Simulation summary

[DFT (r2SCAN)] SrCd2O3 (Immm): volume = 14.3 Å³/atom
[DFT (r2SCAN)] AuScO2 (P63/mmc): bulk over shear modulus = 3.40, longitudinal sound speed = 5.03 km/s, transverse sound speed = 2.31 km/s, mean sound speed = 2.61 km/s, Debye temperature = 324 K, minimum lattice thermal conductivity = 0.93 W/(m K)
[DFT (r2SCAN)] AcScTeO₆ (P312): mean electron effective mass = 0.57 m_e
[DFT (r2SCAN)] CuAg₄Au₄ (I4/mmm): volume = 16.8 Å³/atom
[DFT (r2SCAN)] RhIr₂Zn₃Ga₃ (P-62m): states at the Fermi level per eV per atom of its element (Rh 4d) = 0.39, states at the Fermi level per eV per atom of its element (Ir 5d) = 0.45, states at the Fermi level per eV per atom of its element (Zn 3d) = 0.016, states at the Fermi level per eV per atom of its element (Ga 4s) = 0.074, states at the Fermi level per eV per atom of its element (Ga 4p) = 0.38
[DFT (r2SCAN)] SrB₂S₄ (Cccm): mean Bader basin volume (Sr) = 19.3 Å³, mean Bader basin volume (B) = 3.8 Å³, mean Bader basin volume (S) = 27.4 Å³
[DFT (r2SCAN)] La4Ag2O (I4/mmm) (remark: metallic, and in good metals electrons carry most of the heat): bulk over shear modulus = 3.22, longitudinal sound speed = 3.59 km/s, transverse sound speed = 1.68 km/s, mean sound speed = 1.89 km/s, Debye temperature = 187 K, minimum lattice thermal conductivity = 0.42 W/(m K)
[DFT (r2SCAN)] K₄OsO₄ (I4/m), 189Os Mössbauer spectrum: isomer shift against a source of ¹⁸⁹Ir (Os) = -1.89 mm/s
[DFT (r2SCAN)] Tb₂Fe₂Si₂C (C2/m) (remark: 4f moments left out): log moment slope with log volume = 3.44, hydrostatic bulk modulus = 106 GPa
[DFT (r2SCAN)] NaLaScSbO₆ (Pc): field gradient Vzz (Na) = -0.68 ×10²¹ V/m², field gradient's asymmetry (Na) = 0.43, quadrupole coupling size (Na) = 1.72 MHz, highest NQR line (Na) = 0.885 MHz, field gradient Vzz (La) = -11.3 ×10²¹ V/m², field gradient's asymmetry (La) = 0.43
[DFT (r2SCAN)] AgAu₂F₈ (P2₁/c): magnetisation = 0.073 T
[DFT (r2SCAN)] Li₃BiO₄ (P4₂/mnm): distance to the next valence band = 0.00 eV
[DFT (r2SCAN)] ScPd (Pnma): formation energy = -0.89 eV/atom; vs experiment: ScPd (Pm-3m): formation enthalpy = -178 kJ/mol (give or take 0.023, by direct synthesis calorimetry)
[DFT (r2SCAN)] Pr₂AuP₃ (Pnma): nearest neighbours (P–P) = 2.19 Å, nearest neighbours (Au–P) = 2.45 Å, nearest neighbours (Pr–P) = 2.96 Å
[DFT (r2SCAN)] Tl₂MgRh₃F₁₂ (R-3m): sizes of spin moments (with spin-orbit coupling, Rh) = 0.25 μB, net spin moment (with spin-orbit coupling) = 1.01 μB per formula unit
[DFT (r2SCAN)] NiTeS₂ (R-3m): reflectance (450 nm) = 52 %, reflectance (550 nm) = 53 %, reflectance (633 nm) = 55 %, reflectance (650 nm) = 56 %
[r2SCAN+rVV10] KLaPaS₄ (Imma): hole mass (along a) = 10 m_e
[DFT (r2SCAN)] Fe₂CoCuN (P4/mmm): reflectance (450 nm) = 44 %, reflectance (550 nm) = 44 %, reflectance (633 nm) = 48 %, reflectance (650 nm) = 48 %
[DFT (r2SCAN)] Ca2Pd4Ge3Si (P-4m2): reflectance (450 nm) = 50 %, reflectance (550 nm) = 68 %, reflectance (633 nm) = 72 %, reflectance (650 nm) = 73 %
[DFT (r2SCAN)] SrCu₂GeSi (I4mm): electrons per atom (filled shells, Cu 3d) = 9.7, band centre from the Fermi level (filled shells, Cu 3d) = -3.35 eV, electrons per atom (filled shells, Ge 4s) = 1.6, band centre from the Fermi level (filled shells, Ge 4s) = -8.67 eV, electrons per atom (filled shells, Ge 4p) = 3.5, band centre from the Fermi level (filled shells, Ge 4p) = -2.80 eV
[DFT (r2SCAN)] NiPt₃ (C2/m): calculated band gap with spin-orbit coupling = 0.00 eV
[r2SCAN+rVV10 shifted to the HSE06 gap] LiBe₂AlTe₄ (I-42m): onset of direct absorption at 1 per μm = 3.55 eV, calculated onset above band gap = 0.72 eV, onset of direct absorption at 10 per μm = 3.91 eV, direct absorption at 589 nm = 0.00 per μm, efficiency of an ideal solar cell 0.5 μm thick by direct absorption = 1.5 %
[DFT (r2SCAN)] silver indium molybdate (AgInMo₂O₈) (P-3m1): nearest neighbours (Mo–O) = 1.71 Å, nearest neighbours (In–O) = 2.13 Å, nearest neighbours (Ag–O) = 2.55 Å
[DFT (r2SCAN)] Ti₃Ru₂ (P4/mmm): mean interband ε2 from 800 to 2500 nm = 33